Simulation summary

With GFN1-xTB (tight binding), we obtain for ordered Ge₀.₄Si₀.₆ (space group R-3m) a lowest zone-centre optic mode frequency (negative when imaginary) of 51.21 cm-1.
With Stillinger-Weber (force field), we obtain for Zn5S3Te2 (space group R3m) a lowest zone-centre optic mode frequency (negative when imaginary) of 41.68 cm-1.
With PET-OMAD-S (machine-learned potential), we obtain for RbSrBr2I (space group P4/mmm) a lowest zone-centre optic mode frequency (negative when imaginary) of -41.14 cm-1.
Calculations on B2 cobalt monoaluminide (space group Pm-3m) ((110) plane strained biaxially by +1%, remaining dimensions unchanged) with PET-MAD-S 1.6 (machine-learned potential) yield a lowest zone-centre optic mode frequency (negative when imaginary) of 335.3 cm-1.
Calculations on pyrite-type OsS2 (space group Pa-3) with r²SCAN yield a lowest zone-centre optic mode frequency (negative when imaginary) of 141.0 cm-1.
Calculations on wurtzite ZnTe (space group P63mc) (-3% uniaxial strain along [0001]) with PET-OMat-S+D3(BJ) (machine-learned potential) yield a lowest zone-centre optic mode frequency (negative when imaginary) of 23.43 cm-1.
Calculations on La₂SSe₂ (space group P-6m2) with PBE yield a lowest zone-centre optic mode frequency (negative when imaginary) of -54.70 cm-1.
Calculations on Ga₂CS (space group P3m1) with PBE yield a lowest zone-centre optic mode frequency (negative when imaginary) of 98.55 cm-1.
With PW91, we obtain for magnesium tin nitride (space group R3m) a lowest zone-centre optic mode frequency (negative when imaginary) of 114.7 cm-1.
With PBE, we obtain for ZnGeN2 (space group R3m) (+1.6% biaxial strain in the (0001) plane) a lowest zone-centre optic mode frequency (negative when imaginary) of 120.3 cm-1.
With GFN1-xTB (tight binding), we obtain for a sheet of ZrPtS2Se2 (-0.75% biaxial strain in its plane) (remark: doubtful: the cells may differ in a second way, such as a distortion that only some of them made, so their differences needn't come from the stated change) a lowest zone-centre optic mode frequency (negative when imaginary) of 50.79 cm-1.
With PBEsol, we obtain for half-Heusler titanium cobalt antimonide (+1.2% uniaxial deformation along [110]) a lowest zone-centre optic mode frequency (negative when imaginary) of 233.5 cm-1, an average high-frequency dielectric constant of 19.92 and a polarization-averaged long-wavelength refractive index of 4.463.
With PBE, we obtain for LaScO3 (space group P3m1) a lowest zone-centre optic mode frequency (negative when imaginary) of 124.5 cm-1, an average high-frequency dielectric constant of 4.949, a polarization-averaged long-wavelength refractive index of 2.225 and an optical birefringence (extraordinary minus ordinary) of -0.054. As measured, LaScO3 (Pnma) has a refractive index of 2.11 (film, ellipsometry at 400 nm).
Calculations on KScZr₂O₆ (space group Amm2) with SevenNet-l3i5 (machine-learned potential) yield a lowest zone-centre optic mode frequency (negative when imaginary) of -39.84 cm-1.
With PBEsol, we obtain for Os (space group P63/mmc) (+3% biaxial strain in the (11-20) plane) a lowest zone-centre optic mode frequency (negative when imaginary) of 145.8 cm-1.
With PET-MAD-S 1.6+D3(BJ) (machine-learned potential), we obtain for As2S3 (space group R-3m) a lowest zone-centre optic mode frequency (negative when imaginary) of 39.99 cm-1.